Relaxed structures from a DFT study of Ba on Al's site in AlSb (F-43m)

They can include metastable forms and reference structures, such as a clean host or a free molecule. Learned potentials proposed many of the starting structures, and made any amorphous part.

A periodic cell (Al63BaSb64, charge +1), relaxed in r2SCAN+rVV10 with forces of up to 0.18 eV/Å left:
128
Lattice="-12.3163 0 12.3163 0 12.3163 12.3163 -12.3163 12.3163 0" pbc="T T T"
Al -6.151 6.155 0.035
Ba -12.226 12.324 1.258
Sb -10.802 10.816 4.529
Sb -13.794 13.814 4.499
Sb -4.616 4.613 4.579
Sb -7.691 7.691 4.581
Al -3.052 3.061 6.065
Al -6.154 6.149 6.132
Al -9.237 9.245 6.082
Al -12.309 12.318 6.146
Al -12.298 6.08 6.229
Al -15.4 9.219 6.201
Al -3.066 9.24 6.177
Al -18.531 12.317 6.22
Al -9.209 15.406 6.221
Al -6.068 12.286 6.27
Al -12.333 18.544 6.26
Sb -16.88 13.846 7.642
Sb -7.691 4.612 7.673
Sb -10.775 7.733 7.652
Sb -4.622 7.682 7.683
Sb -13.843 10.781 7.69
Sb -7.729 10.762 7.681
Sb -10.777 13.846 7.7
Sb -13.861 16.887 7.672
Al -6.114 3.067 9.166
Al -3.095 6.109 9.198
Al -9.233 6.183 9.175
Al -12.303 9.242 9.232
Al -6.186 9.211 9.204
Al -15.383 12.318 9.233
Al -9.242 12.303 9.245
Al -12.32 15.382 9.244
Al -15.387 6.142 9.269
Al -18.475 9.226 9.266
Al -6.135 15.394 9.28
Al -9.227 18.484 9.277
Sb -10.808 4.674 10.7
Sb -4.672 10.784 10.728
Sb -19.951 13.814 10.685
Sb -13.841 19.949 10.716
Sb -13.843 7.708 10.774
Sb -7.717 7.688 10.773
Sb -16.922 10.781 10.774
Sb -10.78 10.774 10.79
Sb -13.851 13.845 10.788
Sb -7.704 13.847 10.781
Sb -16.936 16.903 10.769
Sb -10.78 16.923 10.78
Al -9.089 3.21 12.061
Al -3.258 9.042 12.122
Al -6.184 6.121 12.27
Al -12.303 6.175 12.321
Al -15.381 9.246 12.315
Al -9.242 9.231 12.326
Al -18.455 12.322 12.318
Al -12.316 12.309 12.336
Al -6.178 12.297 12.322
Al -15.393 15.381 12.326
Al -9.248 15.379 12.319
Al -12.33 18.449 12.32
Sb -13.851 4.618 13.833
Sb -20.012 10.776 13.833
Sb -4.621 13.857 13.822
Sb -10.774 20.008 13.825
Sb -16.917 7.711 13.858
Sb -10.775 7.701 13.875
Sb -13.852 10.773 13.875
Sb -7.71 10.767 13.869
Sb -16.924 13.846 13.873
Sb -10.778 13.848 13.872
Sb -19.999 16.934 13.922
Sb -13.855 16.914 13.869
Sb -7.708 16.919 13.855
Sb -17.014 19.917 13.908
Sb -14.442 22.48 14.185
Sb -22.407 14.515 14.253
Al -15.375 6.167 15.391
Al -12.316 9.239 15.419
Al -6.185 9.234 15.415
Al -18.459 9.252 15.391
Al -15.384 12.31 15.421
Al -9.247 12.306 15.414
Al -3.224 12.269 15.438
Al -18.429 15.375 15.442
Al -12.318 15.376 15.416
Al -6.168 15.373 15.386
Al -15.386 18.429 15.424
Al -21.563 18.503 15.436
Al -9.25 18.46 15.386
Al -12.244 3.271 15.468
Al -21.349 12.365 15.49
Al -12.348 21.389 15.463
Sb -7.702 13.843 16.945
Sb -10.775 16.92 16.942
Sb -13.851 7.697 16.955
Sb -16.925 10.773 16.956
Sb -10.779 10.773 16.957
Sb -13.852 13.847 16.962
Sb -16.921 16.924 16.987
Sb -13.874 19.916 17.046
Sb -20.01 20.014 16.975
Sb -17.01 23.061 17.034
Sb -19.889 13.871 17.09
Sb -23.061 17.04 17.087
Al -12.316 12.307 18.508
Al -15.383 15.371 18.52
Al -9.246 15.375 18.482
Al -18.468 18.472 18.509
Al -21.566 21.55 18.499
Sb -13.851 10.771 20.05
Sb -10.775 13.848 20.04
Sb -16.88 13.843 20.108
Sb -19.993 16.944 20.069
Sb -13.851 16.891 20.078
Sb -16.93 20.002 20.055
Sb -23.086 20.052 20.092
Sb -20.039 23.069 20.06
Al -15.306 12.341 21.644
Al -12.357 15.309 21.614
Al -24.593 21.616 21.623
Al -21.613 24.571 21.588
Sb -16.928 16.941 23.136
Sb -19.997 20.007 23.134
Sb -13.737 13.751 23.234
Sb -23.172 23.184 23.198
Al -15.348 15.351 24.567
Al -21.585 21.585 24.565

A periodic cell (Al26BaSb27, atomic moments summing to 0.4 μB), relaxed in r2SCAN+rVV10:
54
Lattice="9.2372 0 -9.2372 0 9.2372 -9.2372 9.2372 9.2372 0" pbc="T T T"
Al 12.28 12.299 -18.401
Al 15.426 15.451 -18.375
Sb 10.596 10.676 -17.183
Sb 17 17.058 -16.994
Sb 13.847 13.873 -16.94
Al 12.149 9.301 -15.54
Al 9.274 12.191 -15.487
Al 9.202 6.272 -15.439
Al 6.251 9.207 -15.378
Al 15.382 12.35 -15.384
Al 12.339 15.393 -15.368
Sb 13.702 10.802 -14.007
Sb 10.788 13.734 -13.964
Sb 10.778 7.736 -13.861
Sb 16.935 13.965 -13.932
Sb 13.957 16.918 -13.885
Sb 7.714 10.803 -13.822
Al 15.194 9.293 -12.444
Al 9.296 15.224 -12.39
Al 9.214 3.254 -12.342
Al 6.17 6.136 -12.263
Al 12.308 6.222 -12.279
Al 3.25 9.202 -12.303
Al 9.246 9.247 -12.299
Al 12.319 12.314 -12.298
Al 6.202 12.333 -12.243
Sb 16.252 11.454 -11.276
Sb 11.395 16.315 -11.13
Sb 7.712 7.703 -10.752
Sb 10.797 4.662 -10.731
Sb 13.877 7.738 -10.732
Sb 4.655 10.8 -10.698
Sb 10.784 10.783 -10.745
Sb 13.878 13.81 -10.692
Sb 7.731 13.893 -10.696
Al 9.244 6.185 -9.195
Al 6.198 9.234 -9.195
Al 12.327 9.269 -9.189
Al 9.273 12.319 -9.186
Al 6.128 3.087 -8.989
Al 3.174 6.055 -8.977
Sb 7.729 4.668 -7.603
Sb 4.663 7.743 -7.606
Sb 10.793 7.716 -7.648
Sb 7.716 10.792 -7.644
Sb 10.76 13.817 -7.556
Sb 13.821 10.748 -7.542
Al 6.168 6.17 -6.058
Al 9.261 9.256 -6.107
Al 3.073 3.064 -5.992
Sb 4.633 4.64 -4.516
Sb 7.734 7.723 -4.527
Sb 10.758 10.738 -4.449
Ba 9.045 9.099 -1.254

A periodic cell (Al26BaSb27, atomic moments summing to 0.5 μB), relaxed in r2SCAN+rVV10 with forces of up to 0.12 eV/Å left:
54
Lattice="9.2372 0 -9.2372 0 9.2372 -9.2372 9.2372 9.2372 0" pbc="T T T"
Al 12.246 12.217 -18.421
Sb 10.537 10.693 -17.124
Sb 13.772 13.785 -16.924
Sb 16.815 16.442 -16.399
Al 12.125 9.269 -15.57
Al 9.28 12.283 -15.441
Al 12.317 15.381 -15.362
Al 6.236 9.16 -15.234
Sb 13.65 10.793 -14.035
Sb 10.718 13.87 -13.87
Sb 10.881 7.705 -13.776
Sb 7.779 10.787 -13.797
Sb 16.952 13.786 -13.805
Sb 13.839 16.915 -13.797
Al 15.205 9.287 -12.533
Al 6.165 6.144 -12.284
Al 9.288 9.218 -12.261
Al 12.279 12.345 -12.342
Al 9.304 15.445 -12.271
Al 3.107 9.189 -12.243
Al 6.238 12.313 -12.244
Sb 16.294 11.55 -11.552
Sb 7.709 7.693 -10.757
Sb 4.634 10.79 -10.753
Sb 13.713 13.969 -10.772
Sb 10.856 4.654 -10.739
Sb 13.974 7.708 -10.699
Sb 10.838 10.771 -10.736
Sb 7.78 13.872 -10.716
Sb 10.716 17.056 -10.728
Ba 17.252 9.232 -9.557
Al 6.063 3.263 -9.255
Al 9.259 6.167 -9.222
Al 2.979 6.267 -9.242
Al 6.159 9.236 -9.223
Al 12.373 9.233 -9.194
Al 9.296 12.3 -9.183
Al 6.178 15.268 -9.107
Sb 7.705 4.649 -7.68
Sb 4.588 7.725 -7.694
Sb 10.804 7.702 -7.675
Sb 14.038 10.699 -7.695
Sb 7.715 10.771 -7.682
Sb 10.92 13.778 -7.666
Al 6.164 6.206 -6.157
Al 6.139 12.3 -6.17
Al 3.258 3.019 -6.141
Al 9.264 9.252 -6.136
Al 0.265 5.964 -5.965
Sb 4.719 4.611 -4.578
Sb 7.706 7.734 -4.587
Sb 10.904 10.734 -4.634
Al 0.21 3.064 -3.078
Al 3.205 6.157 -3.025

A periodic cell (Al26BaSb27, atomic moments summing to 0.5 μB), relaxed in r2SCAN+rVV10 with forces of up to 0.14 eV/Å left:
54
Lattice="9.2372 0 -9.2372 0 9.2372 -9.2372 9.2372 9.2372 0" pbc="T T T"
Al 12.317 12.417 -18.352
Al 15.489 15.518 -18.405
Sb 17.187 17.102 -17.129
Sb 13.943 13.929 -16.935
Sb 10.855 11.051 -16.642
Al 15.393 12.332 -15.374
Al 18.423 15.48 -15.444
Al 12.281 9.3 -15.321
Sb 14.066 16.901 -14.07
Sb 10.75 13.821 -13.889
Sb 16.955 13.896 -13.89
Sb 10.752 7.709 -13.836
Sb 7.615 10.78 -13.808
Sb 13.875 10.785 -13.837
Al 12.549 18.428 -12.562
Al 12.275 6.191 -12.254
Al 9.216 9.254 -12.309
Al 12.304 12.295 -12.318
Al 18.365 12.361 -12.265
Al 15.414 15.379 -12.321
Al 15.375 9.309 -12.247
Sb 11.469 16.145 -11.525
Sb 7.676 7.71 -10.768
Sb 10.761 10.777 -10.762
Sb 13.903 13.794 -10.773
Sb 10.742 4.62 -10.732
Sb 13.859 7.716 -10.741
Sb 4.526 10.758 -10.723
Sb 16.8 10.903 -10.728
Sb 7.65 13.853 -10.734
Ba 0.989 9.306 -9.98
Al 3.146 6.053 -9.173
Al 9.205 6.176 -9.206
Al 6.142 9.243 -9.224
Al 12.312 9.251 -9.218
Al 9.23 12.316 -9.232
Al 6.106 3.092 -9.141
Sb 7.617 4.7 -7.655
Sb 10.766 7.708 -7.681
Sb 4.547 7.759 -7.684
Sb 7.684 10.786 -7.684
Sb 10.739 13.853 -7.661
Sb 13.81 10.784 -7.629
Al 15.568 9.235 -6.338
Al 12.316 6.141 -6.178
Al 3.029 3.078 -6.084
Al 9.08 3.137 -6.09
Al 6.074 6.208 -6.11
Al 9.224 9.239 -6.145
Sb 4.558 4.646 -4.568
Sb 7.646 7.757 -4.59
Sb 10.721 10.756 -4.529
Al 9.111 6.086 -3.146
Al 6.077 3.085 -3.034

A periodic cell (Al26BaSb27, charge +1), relaxed in HSE06:
54
Lattice="9.2372 0 -9.2372 0 9.2372 -9.2372 9.2372 9.2372 0" pbc="T T T"
Sb 10.596 10.604 -17.115
Sb 13.75 13.706 -16.96
Sb 16.212 16.672 -16.231
Al 12.242 9.344 -15.472
Al 15.365 12.289 -15.378
Al 9.14 6.164 -15.187
Sb 10.748 13.716 -13.96
Sb 13.844 10.727 -13.863
Sb 13.857 16.75 -13.873
Sb 10.764 7.781 -13.849
Sb 7.709 10.914 -13.75
Sb 16.945 13.71 -13.766
Al 6.223 6.064 -12.251
Al 12.276 6.214 -12.296
Al 9.216 9.267 -12.284
Al 15.45 9.342 -12.26
Al 12.327 12.293 -12.348
Al 18.46 12.204 -12.202
Sb 11.461 16.693 -11.482
Sb 10.771 4.609 -10.787
Sb 7.702 7.699 -10.77
Sb 13.832 7.774 -10.781
Sb 10.75 10.839 -10.767
Sb 4.729 10.913 -10.764
Sb 13.936 13.719 -10.77
Sb 7.757 14.087 -10.714
Sb 17.089 10.611 -10.616
Al 3.277 6.171 -9.334
Al 6.193 9.268 -9.252
Al 15.505 12.216 -9.259
Al 12.183 2.965 -9.237
Al 9.228 6.126 -9.246
Al 15.173 6.154 -9.161
Al 12.268 9.265 -9.235
Al 9.231 12.402 -9.242
Ba 9.215 17.094 -9.244
Sb 10.695 14.101 -7.777
Sb 7.686 4.611 -7.703
Sb 10.754 7.697 -7.719
Sb 4.627 7.779 -7.709
Sb 7.711 10.839 -7.718
Sb 13.728 10.921 -7.73
Al 9.24 2.971 -6.291
Al 3.019 3.31 -6.216
Al 12.237 6.062 -6.239
Al 6.18 6.217 -6.194
Al 9.245 9.266 -6.2
Al 5.972 0.375 -5.997
Sb 10.758 10.911 -4.738
Sb 4.61 4.747 -4.627
Sb 7.696 7.775 -4.638
Al 3.27 0.36 -3.276
Al 9.316 6.162 -3.292
Al 6.196 3.304 -3.041

A periodic cell (Al26BaSb27, net moment 1 μB), relaxed in HSE06:
54
Lattice="9.2372 0 -9.2372 0 9.2372 -9.2372 9.2372 9.2372 0" pbc="T T T"
Sb 10.622 10.633 -17.091
Sb 13.748 13.762 -16.93
Sb 16.284 16.504 -16.28
Al 12.261 9.35 -15.453
Al 15.377 12.329 -15.37
Al 9.206 6.121 -15.221
Sb 10.78 13.765 -13.963
Sb 13.858 10.754 -13.853
Sb 13.85 16.999 -13.862
Sb 10.781 7.768 -13.85
Sb 7.728 10.892 -13.809
Sb 16.93 13.779 -13.751
Al 6.157 6.182 -12.317
Al 12.294 6.215 -12.284
Al 9.226 9.278 -12.301
Al 15.457 9.352 -12.253
Al 12.34 12.329 -12.336
Al 9.195 3.025 -12.202
Sb 11.427 16.508 -11.425
Sb 10.771 4.634 -10.766
Sb 7.697 7.727 -10.777
Sb 13.861 7.766 -10.769
Sb 10.777 10.83 -10.774
Sb 13.959 13.778 -10.782
Sb 4.668 10.894 -10.745
Sb 7.734 13.983 -10.74
Sb 17.085 10.658 -10.624
Al 6.271 3.026 -9.279
Al 3.253 6.122 -9.268
Ba 9.203 17.209 -9.267
Al 12.198 3.008 -9.197
Al 15.222 6.106 -9.199
Al 9.238 6.179 -9.237
Al 6.175 9.279 -9.246
Al 12.306 9.281 -9.223
Al 9.242 12.363 -9.232
Sb 7.71 4.634 -7.703
Sb 10.778 7.729 -7.697
Sb 4.628 7.766 -7.692
Sb 7.702 10.83 -7.695
Sb 13.808 10.907 -7.731
Sb 10.742 13.998 -7.734
Al 9.278 3.007 -6.277
Al 3.064 3.224 -6.173
Al 6.193 6.214 -6.178
Al 12.312 6.171 -6.163
Al 9.254 9.281 -6.166
Al 6.083 0.251 -6.093
Sb 10.746 10.905 -4.663
Sb 4.621 4.729 -4.616
Sb 7.707 7.768 -4.612
Al 9.275 6.107 -3.251
Al 3.148 0.251 -3.152
Al 6.173 3.212 -3.065

A periodic cell (Al26BaSb27, charge -1), relaxed in HSE06:
54
Lattice="9.2372 0 -9.2372 0 9.2372 -9.2372 9.2372 9.2372 0" pbc="T T T"
Al 12.184 12.197 -18.451
Al 15.236 15.217 -18.444
Sb 10.609 10.64 -17.06
Sb 13.705 13.695 -16.924
Sb 16.082 16.092 -16.06
Al 12.269 9.331 -15.461
Al 9.305 12.285 -15.474
Al 15.4 12.323 -15.363
Al 12.35 15.416 -15.377
Sb 10.799 7.732 -13.868
Sb 7.728 10.841 -13.868
Sb 13.846 10.765 -13.863
Sb 10.792 13.831 -13.917
Sb 16.986 13.769 -13.759
Sb 13.816 17.052 -13.825
Al 9.367 15.429 -12.374
Al 15.409 15.437 -12.374
Al 12.354 6.212 -12.298
Al 9.247 9.268 -12.331
Al 15.459 9.366 -12.281
Al 12.349 12.349 -12.329
Al 9.275 3.062 -12.239
Sb 11.026 16.892 -10.958
Sb 10.816 4.661 -10.759
Sb 7.709 7.727 -10.794
Sb 10.803 10.805 -10.784
Sb 4.662 10.867 -10.764
Sb 7.771 13.946 -10.776
Sb 13.923 13.88 -10.809
Sb 13.926 7.746 -10.747
Sb 16.996 10.844 -10.718
Al 6.217 3.142 -9.289
Al 3.19 6.203 -9.31
Al 9.259 6.201 -9.237
Al 6.188 9.282 -9.25
Al 12.35 9.277 -9.222
Al 9.274 12.353 -9.236
Ba 8.631 17.491 -9.031
Sb 10.826 13.954 -7.76
Sb 7.73 4.665 -7.689
Sb 10.81 7.733 -7.687
Sb 4.644 7.762 -7.698
Sb 7.727 10.821 -7.693
Sb 13.892 10.871 -7.734
Al 3.12 3.178 -6.184
Al 6.221 6.249 -6.161
Al 6.126 0.081 -6.139
Al 0.03 6.073 -6.061
Al 9.286 9.293 -6.15
Sb 4.667 4.705 -4.626
Sb 7.753 7.773 -4.582
Sb 10.813 10.88 -4.64
Al 3.127 0.139 -3.103
Al 6.204 3.16 -3.081

A periodic cell (Al26BaSb27, charge +1), relaxed in DD-RSH-CAM with forces of up to 0.11 eV/Å left:
54
Lattice="9.2372 0 -9.2372 0 9.2372 -9.2372 9.2372 9.2372 0" pbc="T T T"
Sb 10.584 10.596 -17.127
Sb 13.75 13.706 -16.963
Sb 16.21 16.673 -16.23
Al 12.238 9.348 -15.476
Al 15.365 12.29 -15.378
Al 9.141 6.166 -15.189
Sb 10.746 13.716 -13.96
Sb 10.766 7.783 -13.851
Sb 13.844 10.725 -13.864
Sb 13.857 16.753 -13.873
Sb 16.947 13.71 -13.765
Sb 7.711 10.915 -13.749
Al 6.221 6.064 -12.253
Al 12.277 6.215 -12.297
Al 9.217 9.266 -12.284
Al 15.454 9.345 -12.256
Al 12.327 12.293 -12.349
Al 18.46 12.201 -12.199
Sb 11.463 16.696 -11.484
Sb 10.772 4.609 -10.787
Sb 7.702 7.698 -10.77
Sb 13.834 7.776 -10.782
Sb 10.751 10.84 -10.768
Sb 4.731 10.915 -10.761
Sb 13.936 13.718 -10.768
Sb 7.758 14.089 -10.713
Sb 17.101 10.603 -10.604
Al 3.274 6.174 -9.333
Al 6.194 9.268 -9.251
Al 15.507 12.213 -9.259
Al 12.18 2.962 -9.237
Al 9.228 6.125 -9.246
Al 15.177 6.157 -9.162
Al 12.268 9.264 -9.236
Al 9.231 12.402 -9.242
Ba 9.215 17.073 -9.243
Sb 10.693 14.104 -7.779
Sb 7.686 4.611 -7.702
Sb 10.755 7.696 -7.719
Sb 4.625 7.781 -7.707
Sb 7.711 10.84 -7.717
Sb 13.726 10.923 -7.732
Al 9.24 2.968 -6.293
Al 3.017 3.313 -6.217
Al 12.238 6.063 -6.238
Al 6.179 6.218 -6.194
Al 9.244 9.265 -6.2
Al 5.969 0.379 -5.993
Sb 10.756 10.913 -4.739
Sb 4.609 4.746 -4.627
Sb 7.694 7.777 -4.636
Al 3.274 0.365 -3.28
Al 9.315 6.164 -3.288
Al 6.198 3.306 -3.039

A periodic cell (Al26BaSb27, net moment 1 μB), relaxed in DD-RSH-CAM:
54
Lattice="9.2372 0 -9.2372 0 9.2372 -9.2372 9.2372 9.2372 0" pbc="T T T"
Sb 10.61 10.624 -17.103
Sb 13.748 13.763 -16.931
Sb 16.277 16.499 -16.272
Al 12.257 9.354 -15.457
Al 15.376 12.329 -15.369
Al 9.209 6.123 -15.223
Sb 10.779 13.766 -13.963
Sb 10.783 7.77 -13.851
Sb 13.858 10.752 -13.853
Sb 13.849 17.003 -13.862
Sb 7.731 10.895 -13.808
Sb 16.931 13.78 -13.752
Al 6.155 6.183 -12.319
Al 12.295 6.215 -12.284
Al 9.227 9.277 -12.301
Al 12.34 12.329 -12.337
Al 9.194 3.023 -12.2
Al 15.461 9.356 -12.249
Sb 11.435 16.503 -11.432
Sb 10.771 4.633 -10.766
Sb 7.697 7.726 -10.777
Sb 13.862 7.768 -10.77
Sb 10.778 10.83 -10.775
Sb 13.958 13.779 -10.781
Sb 4.669 10.897 -10.742
Sb 7.735 13.984 -10.738
Sb 17.097 10.65 -10.612
Al 6.274 3.025 -9.28
Al 3.251 6.124 -9.266
Ba 9.203 17.188 -9.267
Al 12.195 3.006 -9.196
Al 15.224 6.107 -9.201
Al 9.238 6.178 -9.237
Al 6.175 9.278 -9.245
Al 12.306 9.28 -9.223
Al 9.242 12.362 -9.232
Sb 7.709 4.634 -7.702
Sb 10.778 7.728 -7.697
Sb 4.627 7.768 -7.69
Sb 7.701 10.83 -7.694
Sb 13.807 10.91 -7.734
Sb 10.74 13.999 -7.735
Al 9.279 3.005 -6.279
Al 3.063 3.225 -6.174
Al 6.192 6.215 -6.177
Al 12.313 6.172 -6.162
Al 9.254 9.28 -6.167
Al 6.083 0.256 -6.093
Sb 10.743 10.908 -4.665
Sb 4.621 4.729 -4.616
Sb 7.705 7.77 -4.61
Al 3.148 0.256 -3.152
Al 9.273 6.108 -3.249
Al 6.174 3.214 -3.064

A periodic cell (Al26BaSb27, charge -1), relaxed in DD-RSH-CAM:
54
Lattice="9.2372 0 -9.2372 0 9.2372 -9.2372 9.2372 9.2372 0" pbc="T T T"
Al 12.177 12.191 -18.452
Al 15.229 15.208 -18.444
Sb 10.592 10.625 -17.076
Sb 13.697 13.687 -16.919
Sb 16.067 16.078 -16.046
Al 12.265 9.336 -15.466
Al 9.306 12.281 -15.48
Al 15.399 12.319 -15.361
Al 12.348 15.415 -15.374
Sb 10.8 7.735 -13.87
Sb 7.73 10.843 -13.869
Sb 13.846 10.761 -13.861
Sb 10.789 13.829 -13.918
Sb 16.984 13.767 -13.756
Sb 13.817 17.056 -13.827
Al 9.369 15.433 -12.373
Al 15.407 15.438 -12.375
Al 12.358 6.216 -12.298
Al 9.247 9.268 -12.331
Al 15.466 9.371 -12.275
Al 12.35 12.351 -12.329
Al 9.278 3.061 -12.234
Sb 11.029 16.905 -10.958
Sb 10.819 4.665 -10.759
Sb 7.709 7.727 -10.795
Sb 10.804 10.805 -10.786
Sb 4.666 10.872 -10.762
Sb 7.774 13.949 -10.775
Sb 13.925 13.88 -10.809
Sb 13.932 7.749 -10.745
Sb 17.013 10.834 -10.7
Al 6.221 3.141 -9.29
Al 3.193 6.207 -9.311
Al 9.258 6.202 -9.238
Al 6.189 9.282 -9.25
Al 12.351 9.277 -9.222
Al 9.275 12.352 -9.236
Ba 8.62 17.456 -9.031
Sb 10.825 13.959 -7.765
Sb 7.73 4.666 -7.688
Sb 10.811 7.733 -7.687
Sb 4.645 7.765 -7.697
Sb 7.727 10.821 -7.693
Sb 13.89 10.875 -7.737
Al 3.12 3.183 -6.187
Al 6.222 6.251 -6.159
Al 9.287 9.293 -6.15
Al 6.131 0.085 -6.148
Al 0.031 6.073 -6.061
Sb 4.668 4.707 -4.626
Sb 7.754 7.776 -4.58
Sb 10.811 10.886 -4.644
Al 3.131 0.152 -3.107
Al 6.207 3.164 -3.083

A periodic cell (Al26BaSb27, charge -1), relaxed in r2SCAN+rVV10:
54
Lattice="9.2372 0 -9.2372 0 9.2372 -9.2372 9.2372 9.2372 0" pbc="T T T"
Al 12.184 12.197 -18.451
Al 15.236 15.217 -18.444
Sb 10.609 10.64 -17.06
Sb 13.705 13.695 -16.924
Sb 16.082 16.092 -16.06
Al 12.269 9.331 -15.461
Al 9.305 12.285 -15.474
Al 15.4 12.323 -15.363
Al 12.35 15.416 -15.377
Sb 10.799 7.732 -13.868
Sb 7.728 10.841 -13.868
Sb 13.846 10.765 -13.863
Sb 10.792 13.831 -13.917
Sb 16.986 13.769 -13.759
Sb 13.816 17.052 -13.825
Al 9.367 15.429 -12.374
Al 15.409 15.437 -12.374
Al 12.354 6.212 -12.298
Al 9.247 9.268 -12.331
Al 15.459 9.366 -12.281
Al 12.349 12.349 -12.329
Al 9.275 3.062 -12.239
Sb 11.026 16.892 -10.958
Sb 10.816 4.661 -10.759
Sb 7.709 7.727 -10.794
Sb 10.803 10.805 -10.784
Sb 4.662 10.867 -10.764
Sb 7.771 13.946 -10.776
Sb 13.923 13.88 -10.809
Sb 13.926 7.746 -10.747
Sb 16.996 10.844 -10.718
Al 6.217 3.142 -9.289
Al 3.19 6.203 -9.31
Al 9.259 6.201 -9.237
Al 6.188 9.282 -9.25
Al 12.35 9.277 -9.222
Al 9.274 12.353 -9.236
Ba 8.631 17.491 -9.031
Sb 10.826 13.954 -7.76
Sb 7.73 4.665 -7.689
Sb 10.81 7.733 -7.687
Sb 4.644 7.762 -7.698
Sb 7.727 10.821 -7.693
Sb 13.892 10.871 -7.734
Al 3.12 3.178 -6.184
Al 6.221 6.249 -6.161
Al 6.126 0.081 -6.139
Al 0.03 6.073 -6.061
Al 9.286 9.293 -6.15
Sb 4.667 4.705 -4.626
Sb 7.753 7.773 -4.582
Sb 10.813 10.88 -4.64
Al 3.127 0.139 -3.103
Al 6.204 3.16 -3.081
